According to PBEsol+D3, InSb2 in P-3m1 has a V/N of 27.3 Å^3/atom.
According to r2SCAN meta-GGA, SrPb2SnO in P4/mmm has a V/N of 25.7 Å^3/atom.
At the DFT-LDA level, SrSi2-type barium disilicide (-2% biaxial strain in the (111) plane) (remark: without LO-TO splitting) shows a top zone-centre optical mode of 406 cm^-1. Experimentally, BaSi2 (orthorhombic, Pnma) has a highest zone-centre phonon of 486 cm⁻¹ (film, Raman microscopy).
According to WC, Sr2SSe in R-3m (remark: doubtful: it includes the strain energy of another functional's geometry) has a total energy with respect to the P4/mmm structure of -8.71 meV per atom.
According to r2SCAN meta-GGA, Mg2Zn2SSe3 in P3m1 (-2% uniaxial strain along [11-20]) has an a-axis lattice constant of 4.055 Å, a c-axis length of 13.36 Å, a mass per unit volume of 3.969 g/cm^3, a mean nearest-neighbour (NN) spacing of 2.451 Å, a shortest center-to-vertex distance in the S coordination polyhedron of 2.415 Å and a longest S–neighbour distance in the first coordination sphere of 2.455 Å.
According to HSE06 hybrid DFT, KCd2BO3BrCl in R3 (on the lattice of RbCd2BO3BrCl) has a calculated smallest valence-to-conduction band gap at the same k-point of 4.670 eV.
According to DFT (PBEsol), ScGaF6 in Fm-3m has an enthalpy of formation of -3.31 eV per atom.
At the PET-MAD-S 1.6 (machine-learned potential) level, Al5As2P3 in R3m shows an enthalpy of formation of -0.68 eV per atom.
According to DFT (PBEsol), Ca2Cd2AsS2Cl in Imm2 has a V/N of 23.4 Å^3/atom.
According to r2SCAN+rVV10, MgSc3Co2 in P4/mmm has a magnetization M of 0.18 μ_B/atom.
At the HISS level, SrPdMnSi2 in F222 shows a calculated energy band gap of 0.00 eV.
According to HSE06 hybrid DFT, Cs2Ta2TeSSe4 in P1 (on the lattice of Cs2V2TeSSe4) (remark: doubtful) has a calculated smallest valence-to-conduction band gap at the same k-point of 0.756 eV.
According to DFT (PBEsol), Zn5SSe3Te in R3m has a V/N of 22.8 Å^3/atom.
At the DFT-LDA level, sodium metaborate in Cmc2_1 (+1.5% uniaxial strain along [010]) (remark: doubtful: it relaxed to a cell whose proportions differ from the given one's by over 8%) shows a ΔE vs. the undeformed cell of 0.569 meV per atom and a longitudinal stress in uniaxial tension (+) or compression (−) of 1.126 GPa.
According to DFT (PBEsol), K2AgSbO4 in I-4 (+2% biaxial strain in the (001) plane, other dimensions held) has a frequency of the lowest Γ-point optical mode (negative values denote imaginary frequencies) of -37.08 cm^-1.
At the HSE06 hybrid DFT level, BaSrTe2 in R-3m shows a frequency of the lowest Γ-point optical mode (negative values denote imaginary frequencies) of 77.68 cm^-1.
According to HSE06 hybrid DFT, TaRh2 in Cmmm (+0.8% biaxial strain in the (001) plane) has a DOS near EF (about ±0.2 eV) of 0.310 states/eV per atom, a ΔE vs. the undeformed cell of 2.507 meV per atom and a mean in-plane normal stress in the tension-positive convention of 3.350 GPa.
At the HSE06 hybrid DFT level, YAuS2 in C2/m shows a calculated energy band gap of 2.76 eV.
According to SCAN+rVV10, anatase titanium dioxide has a V/N of 11.4 Å^3/atom. Experimentally, it has a volume of 11.35 Å³/atom (298 K, diffraction).
At the HSE03 level, MgCu4P2 in P4_2/mnm (-2.4% biaxial strain in the (001) plane) shows a V/N of 13.6 Å^3/atom.
According to PBEsol+D3(BJ), Zn4As2IBr in I-4 (+1.6% biaxial strain in the (100) plane) has a calculated smallest valence-to-conduction band gap at the same k-point of 1.075 eV.
At the PBE0 level, beta-lithium antimonide (+3% biaxial strain in the (001) plane, other dimensions held) shows a calculated energy band gap of 1.63 eV. In experiments on unstrained Li3Sb (β, Fm-3m), the band gap is 1.25 eV.
According to r2SCAN+SOC, SrCaLa4In2N2 in I4/mmm has a DOS near EF (about ±0.2 eV) of 0.405 states/eV per atom.
At the DFT (PBEsol) level, Al3N2P in Imm2 shows a Hill shear modulus of 78.57 GPa, an aggregate Young's modulus Y (VRH) of 199.8 GPa, a νH of 0.271, an empirical-model Hv of 11.86 GPa, a longitudinal sound speed in the polycrystalline material of 9.192 km/s and a transverse acoustic velocity vT in polycrystalline form of 5.149 km/s.
At the r2SCAN meta-GGA level, KTlPb2Cl6 in R3 (+3% biaxial strain in the (10-10) plane, other dimensions held) shows a frequency of the lowest Γ-point optical mode (negative values denote imaginary frequencies) of 33.53 cm^-1, an average electronic part of the relative permittivity of 3.365 and a zero-frequency electronic refractive index (directional average) of 1.835.
According to r2SCAN+rVV10, NbFePt2 in P4/mmm has a magnetization M of 0.36 μ_B/atom.
According to r2SCAN-L, L12 VIr3 has a DOS near EF (about ±0.4 eV) of 0.669 states/eV per atom.
According to r2SCAN meta-GGA, RuAu3 in Pm-3m (on the lattice of RuPt3) has a ρ(300 K) of 18.9 uOhm cm.
At the vdW-DF3-opt2 level, BaPdCdGa in R3m (-1% uniaxial strain along [0001]) shows a DOS near EF (about ±0.2 eV) of 0.644 states/eV per atom and an average vF of 4.532 10⁵ m/s.
At the DFT (PBEsol) level, Li2CaTiO4 in I-42m shows a K0 of 84 GPa.
At the r2SCAN meta-GGA level, FeGeF6 in R-3 shows a mass per unit volume of 4.142 g/cm^3, a mean nearest-neighbour (NN) spacing of 1.837 Å, an a-axis lattice constant of 5.007 Å, a c-axis length of 13.43 Å and an average distance from the Ge site to its 6 nearest neighbors of 1.805 Å.
At the GFN1-xTB (tight binding) level, InGaAl2P4 in P-42m (+0.8% uniaxial strain along [001]) (remark: without LO-TO splitting) shows a top zone-centre optical mode of 369 cm^-1.